DFT results

According to PBEsol, ordered CuBS1.5Se0.5 in #5 has a mean electron mass of 0.44 electron masses. According to PBEsol, GaBa3O5 in #140 has a density of states within about 0.4 eV of the Fermi level of 1.024 states/eV per atom, a shear modulus (Hill average) of 33.37 GPa, a Young's modulus (Hill average) of 87.36 GPa, an elastic constant C11 of 111.8 GPa, an elastic constant C12 of 49.10 GPa and an elastic constant C13 of 59.08 GPa. At the PBEsol level, PdNiCo4Y6 in #139 shows a volume of 18.5 Å³ per atom. At the r2SCAN level, Ir2NiSi6 in P-3m1 (on the lattice of Co2NiSi6) shows a calculated band gap of 0.00 eV. At the PBEsol level, antiperovskite Ca3SnO in Pm-3m shows a volume of 21.8 Å³ per atom. In the lab, it shows a volume of 22.59 Å³/atom (diffraction). At the r2SCAN level, MnCoB in #69 shows a volume of 8.8 Å³ per atom. At the LDA level, ScNaCs2H6 in #225 shows a static permittivity of 10.0. At the HSE06 level, AgYO2 in #194 shows a calculated smallest direct gap of 4.375 eV. At the optB88-vdW level, ordered HfTe0.5Se0.5 in #7 (remark: doubtful: it includes the strain energy of another functional's geometry) shows an energy of mixing from HfSe and HfTe in the I41md structure of 58.18 meV/atom. At the SCAN+rVV10 level, CdP2O6 (cadmium metaphosphate) in #162 shows a mean electron mass of 0.38 electron masses. According to TM, Ge3C in #156 has a volume of 16.8 Å³ per atom. At the r2SCAN level, Ba2CaSeO6 in Fm-3m shows a shear modulus (Hill average) of 75.50 GPa, a Young's modulus (Hill average) of 188.5 GPa, an elastic constant C11 of 233.7 GPa, an elastic constant C12 of 70.48 GPa and an elastic constant C44 of 71.69 GPa. According to PBEsol, CdZn3Mg2S2Se4 in #1 (biaxially strained by -1.5% in the (100) plane) has a volume of 22.9 Å³ per atom. According to PET-OMAD-S (machine-learned potential), BeK2Rb2As2 in #166 has a shear modulus (Hill average) of 5.49 GPa, a Young's modulus (Hill average) of 14.72 GPa, an elastic constant C11 of 26.17 GPa, an elastic constant C12 of 10.32 GPa, an elastic constant C13 of 7.58 GPa and an elastic constant C33 of 36.58 GPa. At the SOGGA level, LaC in #217 shows a density of states within about 0.2 eV of the Fermi level of 1.033 states/eV per atom. At the r²SCAN+rVV10 level, Pt2Si2SO5 in #8 shows an energy of formation of -1.42 eV per atom. According to PBEsol, ZrAg3LiSe4 in #215 has an energy of formation of -0.67 eV per atom. According to PBEsol, AlIn2Sc3N6 in #10 has an energy of formation of -1.13 eV per atom. According to r2SCAN, InLu5 in #123 (at the lattice parameters of Y5In) (remark: without LO-TO splitting) has a top optical phonon of 106 cm⁻¹. At the r2SCAN level, SnCdCu2SeS3 in #8 shows a density of 5.036 g/cm³, a mean distance to the nearest neighbour of 2.368 Å, a lattice constant a of 7.983 Å, a lattice constant b of 7.986 Å, a lattice constant c of 6.790 Å and a β of the conventional cell of 125.7 °. At the r2SCAN level, ZrHf3Al2C2 in P3m1 shows a volume of 16.8 Å³ per atom. At the r2SCAN level, ordered Sr2TeBr0.5Cl1.5 in #8 shows a lowest optical phonon at the zone centre (negative if imaginary) of 51.01 cm⁻¹, a mean electronic relative permittivity of 3.793 and a long-wavelength refractive index (mean over directions) of 1.948. At the PBEsol level, In2TaTi3 in #123 (at 7.5 GPa) (remark: without LO-TO splitting) shows a top optical phonon of 268 cm⁻¹. At the MS-PBEl level, Mo2MgO4 in #227 (at 9 GPa) shows a volume of 10.8 Å³ per atom. According to HSE06, Al9WNbHf in #42 has a calculated band gap of 0.00 eV. According to HSE06, Cu2SiS3 in Cmc21 has a calculated band gap of 2.41 eV. When Cu2SiS3 (phase not stated) is measured, the band gap is 2.56 eV. At the WC level, Y6InBiCO in F-43m shows a density of states within about 0.4 eV of the Fermi level of 0.649 states/eV per atom. At the HSE06 level, TiGeSi in #123 shows a density of states within about 0.2 eV of the Fermi level of 0.506 states/eV per atom. According to PBEsol, In2Mg6C in #123 has a lowest optical phonon at the zone centre (negative if imaginary) of 76.04 cm⁻¹, a resistivity from phonons at 300 K (in the basal plane) of 10.59 μΩ cm, a resistivity from phonons at 300 K (along c) of 24.11 μΩ cm, an electron-phonon coupling constant λ of 0.312 and an electrons' mean free path at 300 K of 12.86 nm. At the OFR2 level, AgSnF6 in P-1 (+3% biaxial strain in the (001) plane) shows a density of states within about 0.2 eV of the Fermi level of 0.619 states/eV per atom. According to PET-OMat-S (machine-learned potential), Sn2CuPd2 in #164 has a shear modulus (Hill average) of 16.95 GPa, a Young's modulus (Hill average) of 47.95 GPa, an elastic constant C11 of 111.3 GPa, an elastic constant C12 of 88.72 GPa, an elastic constant C13 of 67.91 GPa and an elastic constant C33 of 175.7 GPa. At the HSE06 level, CuYGe in #186 shows an elastic constant C33 of 79.78 GPa, an elastic constant C44 of 71.34 GPa, a Poisson's ratio (Hill average) of 0.232, a longitudinal speed of sound in a polycrystal of 4.941 km/s, a transverse speed of sound in a polycrystal of 2.920 km/s and an elastic Debye temperature of 360.4 K.